revTPSS gives AlCo2IrY2 (space group C2/m) (remark: doubtful: it includes the strain energy of another functional's geometry) a mixing enthalpy with respect to R-3m Y2AlCo3 and R-3m Y2AlIr3 of -22.53 meV/atom.
TM predicts that I substituting for Se (site 1 of 2) in Hg2Zn2SeTe3 (space group Pm) (1 in 4) has a calculated HOMO-LUMO gap of 0.000 eV.
SevenNet-l3i5 (machine-learned potential) predicts that neutral antisite Zn on the Pt sublattice (ZnPt) (site 3 of 3) in PdPt5Zn2 (space group Pbam) (32 atoms per supercell, pure elements as reference) has an E_form of -0.74 eV.
r2SCAN predicts that a Pd-on-Fe substitution (PdFe) (next to 8 Fe) in D03 Fe3Ga (space group Fm-3m) (1-in-24 replacement) has a substitution energy of 0.41 eV.
r2SCAN predicts that the (10-10) face of Ga3RhY2 (space group P63/mmc) (t_film = 4.7 Å) has a γ_surf of 1.18 J/m^2.
PBEsol predicts that Co2NiAgAl4 (space group Cmmm) has a volume of 12.5 A^3/atom.
HSE06 predicts that a (110) film of Ta8Rh (about 14 Å thick, with V for the outermost Ta) has a mean density of states in a window of roughly ±0.2 eV centred on EF of 0.507 states/eV per atom, a spin polarization P close to the Fermi level of 33.55 % and a highest spin magnetic moment among all atomic sites of 2.328 Bohr magnetons.
MACE-MPA-0 (machine-learned potential) predicts that EuPtGe (space group P213) has a formation energy from the elements of -0.93 eV/atom.
MS-B86bl predicts that a neutral Pd vacancy defect (VPd) (6-fold site) in As2Pd7Te2Zn (space group I4/mmm) (24-site supercell) has a mean density of states in a window of roughly ±0.4 eV centred on EF of 0.494 states/eV per atom.
PBEsol gives a (100) thin film of FeRuTi6 (~11 Å slab cut parallel to {110} of the tetragonal parent structure, with Mn occupying the outermost Fe sites) a mean density of states in a window of roughly ±0.2 eV centred on EF of 1.175 states/eV per atom.
mBEEF predicts that the (110) face of Hf2InPt2Sb (space group I-42d) (t_film = 8.9 Å) has a work function φ of 4.36 eV.
optB88-vdW gives the neutral H interstitial (H_i) in hexagonal cadmium(II) telluride (36-site supercell) a calculated largest energy gap near the Fermi level of 0.520 eV and a calculated HOMO-LUMO gap of 0.000 eV. Measurements on CdTe (P63mc) find a band gap of 1.47 eV (film, UV-Vis absorption).